Computed values

## tetragonal TiVGe (001) in P4/nmm, 7.0 Å film
r2SCAN+D3(BJ) results
DOS within ~0.2 eV of EF: 0.819 states/eV per atom
spin polarisation near the Fermi level: 51.02 %
maximum local spin moment: 0.915 μ_B

## Ti2PdN in P63/mmc, (11-20) surface, 5.9 Å film
HSE06 results
DOS within ~0.2 eV of EF: 0.607 states/eV per atom

## tetragonal MgGeN2 in I-42d, S_N, 1 in 20
r2SCAN results
unit-cell parameter a: 4.731 angstrom
unit-cell parameter c: 8.714 angstrom
average distance from the dopant site to its 4 nearest neighbors: 2.328 angstrom
ΔV_atom/V_atom: 4.006 %

## orthorhombic YSc2N3 in Cmcm, As_N (next to 2 Sc and 3 Y), 1 in 18
HSE06 results
calculated largest spacing between adjacent energy levels near the Fermi level: 2.073 eV
calculated occupied-unoccupied gap: 2.073 eV

## trigonal In3GaAs4 in P3m1
HSE06 results
calculated minimum direct energy gap: 0.345 eV
measured: In3GaAs4 (alloy, F-43m): band gap 0.57 eV (13 K, photoluminescence)

## PbSnPo2 in R-3m, (11-20) surface, 6.9 Å film
r2SCAN results
E_surf: 0.43 J/m^2

## tetragonal PdCu2 in I4/mmm, neutral V_Cu, 27-atom cell
r2SCAN results
DOS within ~0.4 eV of EF: 0.324 states/eV per atom

## orthorhombic MoW2Pt6Cu3 in Cmmm
PBEsol results
formation energy per atom: -0.29 eV atom⁻¹

## rhombohedral Mg2Cd2Se3Te (11-20) in R3m, 8.7 Å film
HSE06 results
ionisation energy: 6.14 eV

## delta-GaSe in P63mc, Al_Ga (site 2 of 4), 1 in 24
HSE06+D3(BJ) results
calculated largest spacing between adjacent energy levels near the Fermi level: 1.913 eV
calculated occupied-unoccupied gap: 1.913 eV
measured: GaSe (P63mc): band gap 2.3 eV (film, 3 layers, 77 K, scanning tunnelling spectroscopy)

## Ca2NH in Fd-3m
r2SCAN results
calculated largest spacing between adjacent energy levels near the Fermi level: 1.916 eV
calculated occupied-unoccupied gap: 1.916 eV

## Ti3NbS8 in P-3m1
HSE06+D3(BJ) results
remark: doubtful: it includes the strain energy of another functional's geometry
enthalpy of mixing ΔH_mix from the P-3m1 end members TiS2 and NbS2: 8.405 meV/atom

## cubic Zn4Te3S in P-43m
Stillinger-Weber (force field) results
average volume per atom: 26.1 A^3/atom

## SrPtIn in Pnma
PBEsol results
calculated electronic band gap: 0.00 eV

## trigonal CsRbZn2P2 (11-20) in P-3m1, 8.1 Å film
LDA results
remark: doubtful: it includes the strain energy of another functional's geometry
E_surf: 0.49 J/m^2

## rhombohedral Hf3TiTe8 in R-3m, two-dimensional (2D) nanosheet, 3 layers
HSE06+D3(BJ) results
work function φ: 4.85 eV

## monoclinic Sn2SiGeO8 in C2
MACE-MPA-0 (machine-learned potential) results
formation energy per atom: -1.93 eV atom⁻¹

## rhombohedral Sc4IrCu2Al in R-3m
r2SCAN results
DOS within ~0.4 eV of EF: 0.566 states/eV per atom

## orthorhombic La2Ir2Ni (100) in Immm, 8.5 Å film
PBEsol results
E_surf: 1.42 J/m^2

## MgTa4Rh5 in P4/mmm, (110) surface, 8.2 Å film
PBEsol results
work function φ: 4.58 eV

## YBiO2F2 in P-4m2, neutral F vacancy, 24-atom cell
PBE0-1/3 results
calculated occupied-unoccupied gap: 1.895 eV
net spin magnetic moment per cell: 1 μ_B
maximum local spin moment: 0.148 μ_B

## tetragonal Y2SiSe (001) in I41/amd, 8.6 Å film
HSE06 results
DOS within ~0.2 eV of EF: 0.073 states/eV per atom

## rhombohedral Cd6S5Se in R3, In_Cd (site 1 of 4), 1 in 12
HSE06 results
remark: doubtful: it includes the strain energy of another functional's geometry
substitution energy E_sub: 1.23 eV

## orthorhombic Ba2TiS3Se in Immm, Te_Se, 1 in 5
HSE06 results
calculated largest spacing between adjacent energy levels near the Fermi level: 0.413 eV
calculated occupied-unoccupied gap: 0.413 eV